Formula, Symmetry, Case, expt., Theory, Remark, Theoretical smallest direct gap [eV]
CuScF2I2, "P4mm, tetragonal", -, -, BLYP, -, 0.908
Ba2ZrSnO6, P4/mmm, +0.5% uniaxial strain along [100], "unstrained BaZr0.5Sn0.5O3 (alloy, Pm-3m): band gap 4.2 eV (UV-vis diffuse reflectance at room temperature)", HSE06@PBE, -, 4.252
CsLaNF, "R3m, rhombohedral", uniaxial [11-20] strain of +3%, -, HSE06@PBE, -, 2.379
InScAl2N4, P-42m, on the lattice of InGaAl2N4, -, DFT-LDA, -, 3.160
ordered W0.5Mo0.5O3, -, two-dimensional crystal, -, HSEsol, -, 1.900
TiSnS4, I-4m2, at 4.5 GPa, -, HSE, -, 1.280
Sc4AlN5, C2/m, -, -, GGA-PBE, -, 1.336
cubic cesium lithium molybdate, -, -, "optical gap 4.2 eV (single crystal, optical absorption edge)", LDA+U, -, 4.484
α-gallium nitride, -, uniaxial [1-100] strain of +2.4%, unstrained GaN (P63mc): band gap 3.4 eV (bulk), HSE06@PBE, -, 3.047
Ge5Si3, Cm, -, -, HSE06@PBE, -, 1.213
ordered AlP0.5As0.5, "P3m1, trigonal", under 2 GPa pressure, -, HSE06@PBE, -, 2.622
ordered Na0.5Li0.5CuSe, "P4mm, tetragonal", -, -, HSE, -, 1.530
LaSc3O6, "P3m1, trigonal", -, -, HSE, -, 5.227
ordered PbS0.4Se0.4Te0.2, "I-4m2, tetragonal", under 1 GPa pressure, -, r²SCAN, doubtful: the gap is so narrow that the bands may be crossed or inverted, 0.712
HgZnSe2, P3m1, +0.8% biaxial strain in the (10-10) plane, -, HSE, -, 0.694
CdGaS2Cl, "P2/m, monoclinic", -, -, r²SCAN, -, 1.169
SiS2-type beryllium bromide, -, uniaxial [001] strain of -1.5%, -, revPBE+D3(BJ), -, 5.799
InGa3O6, R3, +3% biaxial strain in the (0001) plane, "In0.5Ga1.5O3 (alloy, monoclinic beta-Ga2O3 type (dominant), C2/m): band gap 4.55 eV (film)", HSE06@PBE, -, 3.615
ordered SnGe0.5Si1.5N4, "Pm, monoclinic", ε_biax = +1.5% in the (001) plane, -, HSE06@PBE, -, 3.297
CdGeSb2Te5, "P3m1, trigonal", -, -, MS2, -, 0.377
WMoS3Te, P3m1, -, -, PBE+D3(BJ), -, 1.247
ordered LaGa0.5Al0.5O3, "R-3, rhombohedral", with the lattice vectors of In2GaAlO6, -, r2SCAN+rVV10, -, 4.457
Cd2ZnS3, "I-4m2, tetragonal", +3% biaxial (001) strain at constant perpendicular cell length, -, r²SCAN, -, 1.569
thortveitite (Sc2Si2O7), C2/m, +3% biaxial strain in the (001) plane, -, GW (G0W0 from PBE), -, 7.092